hexagonal perovskite RbNiCl3: theory against experiment

C33
- calculated, r²SCAN+U: 60.9 GPa
- calculated, r²SCAN+rVV10: 66.17 GPa
- calculated, PET-OMat-S (machine-learned potential): 48.5 GPa
- calculated, DFT-PBE: 49.76 GPa
- experiment: 54.2 GPa (at room temperature, by Brillouin scattering)

Volume
- calculated, r²SCAN+U+rVV10: 24.16 Å³/atom
- calculated, DFT-PBEsol: 23.79 Å³/atom
- calculated, PET-OMat-S (machine-learned potential): 25.71 Å³/atom
- calculated, PET-OMat-S+D3(BJ) (machine-learned potential): 24.07 Å³/atom
- calculated, MACE-MPA-0+D3(BJ) (machine-learned potential): 24.92 Å³/atom
- calculated, r²SCAN+U: 25.13 Å³/atom
- calculated, r²SCAN+rVV10: 23.95 Å³/atom
- calculated, DFT-PBE: 26.07 Å³/atom
- calculated, DFT-r2SCAN: 24.91 Å³/atom
- calculated, SevenNet-l3i5 (machine-learned potential): 25.82 Å³/atom
- experiment: 24.74 Å³/atom (diffraction)

Lattice constant a
- calculated, DFT-PBEsol: 6.875 Å
- calculated, DFT-r2SCAN: 6.97 Å
- calculated, DFT-PBE: 7.106 Å
- experiment: 6.93 Å (20 K, indexing of a neutron Laue pattern)
- experiment: 6.955 Å (diffraction)
- experiment: 6.95 Å (298 K)

Lattice constant c
- calculated, DFT-PBE: 5.97 Å
- calculated, DFT-PBEsol: 5.811 Å
- calculated, DFT-r2SCAN: 5.884 Å
- experiment: 5.9 Å (298 K)
- experiment: 5.89 Å (20 K, indexing of a neutron Laue pattern)
- experiment: 5.906 Å (diffraction)

Curie-Weiss temperature
- calculated, r²SCAN+U+rVV10 fit to orders: -31 K
- calculated, r²SCAN+U: -21 K
- experiment: -101 K
- experiment: -100 K (polycrystal, magnetic susceptibility)

C11
- calculated, PET-OMat-S (machine-learned potential): 29.31 GPa
- calculated, DFT-PBE: 27.13 GPa
- calculated, r²SCAN+U: 36.7 GPa
- calculated, r²SCAN+rVV10: 45.53 GPa
- experiment: 37.1 GPa (295 K, Brillouin scattering)